Simulation summary

Compound	Space group	Case	Method	Remark	Result	expt.
orthorhombic Co6 Fe8 Mn1 Ni1	Fmmm, orthorhombic	-	r2SCAN	-	density of states within about 0.4 eV of the Fermi energy 0.530 states/eV per atom; spin polarisation near the Fermi level -45.63 %; maximum local spin moment 3.034 μB; formation energy referenced to the Pmmm phases of Fe₄Co₃Ni and Fe₄Co₃Mn -12.84 meV per atom	-
orthorhombic Bi1 Cu3 Se4	Pmn2₁, orthorhombic	Zn replacing Cu (site 1 of 2), 1 in 12	HSE06	-	substitution energy -1.1 eV	-
orthorhombic O2 S3 Se1 Te2 Zn8	Pmm2, orthorhombic	-	HSE06	-	density of states within about 0.4 eV of the Fermi energy 0.059 states/eV per atom	-
P8Se11S	P1	-	HSE06+D3	-	density ρ 3.625 g/cc; mean nearest-neighbour distance 2.246 Å; unit-cell parameter a 4.561 Å; lattice parameter b 10.26 Å; length of lattice vector c 11.24 Å; average nearest-neighbor distance around S (CN = 2) 2.114 Å	-
beta′-TiCu₄(100) surface	-	5.8 Å film	LDA	doubtful: it includes the strain energy of another functional's geometry	E_surf 2.5 J m⁻²	-
Fe5Ni	P-1	-	PBEsol	doubtful: it relaxed to a cell whose proportions differ from the given one's by over 8%	mean atomic volume 11 Å³/atom	-
cubic potassium hexafluorogermanate	-	-	SevenNet-l3i5 (machine-learned potential)	-	ΔH_f -2.8 eV/atom	K2GeF6 (P-3m1): formation enthalpy -2603 kJ/mol (at 298 K, by solution calorimetry)
trigonal Cl6 Ge1 Sc1 Tl1(112̄0) surface	P312, trigonal	10.0 Å film	HSEsol	-	theoretical lowest direct bandgap 4.352 eV	-
tetragonal Ag1 Pd5	P4/mmm, tetragonal	-	r2SCAN	-	mean atomic volume 15 Å³/atom	-
monoclinic Ag1 Cu4(001) surface	C2/m, monoclinic	8.2 Å film	HSE06	-	workfunction 4.2 eV	-
cubic Ca3 Ga1 O1	Pm3̄m, cubic	Pb replacing Ga, 1 in 7	r²SCAN+SOC	doubtful: it includes the strain energy of another functional's geometry	substitution energy -1.2 eV	-
monoclinic Mn1 Se4 Sn1	C2/m, monoclinic	ultrathin sheet, 2 layers	PBEsol+SOC	-	workfunction 5.6 eV	-